When indium orthoniobate (No. 14) is calculated with SevenNet-0 (machine-learned potential), the mean atomic volume is 11.7 Å3/atom. In the lab, InNbO4 (P2/c) shows a volume of 11.96 Å³/atom (diffraction).
We ran DFT-r2SCAN on rock-salt lanthanum monoarsenide (at 1 GPa) and found that its mean atomic volume is 29.4 Å3/atom. As measured, LaAs (Fm-3m) at ambient pressure has a volume of 29.09 Å³/atom (diffraction).
When CSi3 (C2/m) is calculated with PET-OMAD-S (machine-learned potential), the mean atomic volume is 15.3 Å3/atom.
We ran PBE+D3(BJ) on NbWMo2S8 (No. 25) (at 1.5 GPa) and found that its mean atomic volume is 17.1 Å3/atom.
When SrMn3Ni4O12 (No. 204) is calculated with PBE+U, the mean atomic volume is 10.2 Å3/atom.
We ran SevenNet-l3i5 (machine-learned potential) on CuSbBr4 (No. 10) (at 4 GPa) and found that its mean atomic volume is 26.3 Å3/atom.
When Co4GaGe3 (No. 146) (+1% biaxial strain in the (11-20) plane) is calculated with CHGNet 0.3.0 (machine-learned potential), the mean atomic volume is 12.5 Å3/atom.
We ran SevenNet-l3i5 (machine-learned potential) on BaSrIrO4 (I4mm) (+1.6% biaxial strain in the (001) plane) and found that its mean atomic volume is 15.4 Å3/atom.
We ran Tersoff (force field) on Ge3Si13 (Cm) (+1% uniaxial strain along [100]) and found that its mean atomic volume is 20.6 Å3/atom.
When Ta3WC4 (No. 166) (at 5 GPa) is calculated with DFT-PBEsol, the mean atomic volume is 10.6 Å3/atom.
We ran PET-OMAD-S (machine-learned potential) on YAlN2 (No. 160) and found that its mean atomic volume is 14.1 Å3/atom.
When Sn7Ge (P-43m) (+0.75% biaxial strain in the (110) plane) is calculated with PET-OMAD-S (machine-learned potential), the mean atomic volume is 33.5 Å3/atom.
We ran DFT-PBEsol on TaWRh6 (No. 123) and found that its mean atomic volume is 14.1 Å3/atom.
When Ta2Se8I (No. 97) (+0.8% biaxial strain in the (001) plane) is calculated with DFT-PBEsol, the mean atomic volume is 26.7 Å3/atom.
We ran DFT (LDA) on Mg2SbSe2 (No. 194) and found that its mean atomic volume is 24.0 Å3/atom.
We ran MACE-MPA-0 (machine-learned potential) on MgZn5O6 (P3m1) and found that its mean atomic volume is 12.4 Å3/atom.
We ran PET-MAD-S 1.6 (machine-learned potential) on HfZrTiN3 (No. 156) and found that its mean atomic volume is 11.1 Å3/atom.
We ran DFT-PBE on Pt5RuGe2Si (No. 6) and found that its mean atomic volume is 15.5 Å3/atom.
When Sr2ZrHfO6 (No. 99) is calculated with MACE-MPA-0 (machine-learned potential), the mean atomic volume is 14.6 Å3/atom.
We ran rSCAN on zinc-blende InP (F-43m) (+2.4% uniaxial strain along [001]) and found that its mean atomic volume is 25.8 Å3/atom. Measurements on unstrained InP (F-43m) find a volume of 25.27 Å³/atom (diffraction).
We ran DFT-PBE on TaNb4C5 (No. 166) and found that its mean atomic volume is 11.3 Å3/atom.
We ran DFT-PBEsol on BaAs2 (No. 191) and found that its mean atomic volume is 27.5 Å3/atom. As measured, BaAs2 (Pc) has a volume of 28.99 Å³/atom (diffraction).
When Sc2O3 (R-3c) is calculated with DFT-PBEsol, the mean atomic volume is 11.5 Å3/atom. Experimentally, Sc2O3 (Ia-3) has a volume of 11.96 Å³/atom (diffraction).
We ran DFT-PBEsol on GaAl5As6 (No. 156) and found that its mean atomic volume is 22.9 Å3/atom.
When InGa3AlSb5 (No. 160) is calculated with revTPSS, the mean atomic volume is 30.2 Å3/atom.
When Ga7AlSb8 (No. 25) (-0.8% biaxial strain in the (001) plane) is calculated with DFT (LDA), the mean atomic volume is 27.6 Å3/atom.
We ran DFT (LDA) on δ-WN (P-6m2) and found that its mean atomic volume is 9.8 Å3/atom. Experimentally, WN (P-6m2) has a volume of 10.23 Å³/atom (diffraction).
When Cd2AsCl (P3m1) (-2% uniaxial strain along [0001]) is calculated with MACE-MPA-0 (machine-learned potential) (remark: doubtful: it relaxed to a cell whose proportions differ from the given one's by over 8%), the mean atomic volume is 31.5 Å3/atom.
When In6SbAs5 (No. 156) is calculated with DFT-PBE, the mean atomic volume is 30.6 Å3/atom.
We ran DFT-PBE on BeCdSi2P4 (No. 82) and found that its mean atomic volume is 19.2 Å3/atom.
When Li2GaAlO4 (No. 12) (+3% biaxial strain in the (001) plane) is calculated with DFT-PBEsol, the mean atomic volume is 8.9 Å3/atom.
When MoReTe4 (No. 187) (at 4 GPa) is calculated with r²SCAN+rVV10, the mean atomic volume is 23.9 Å3/atom.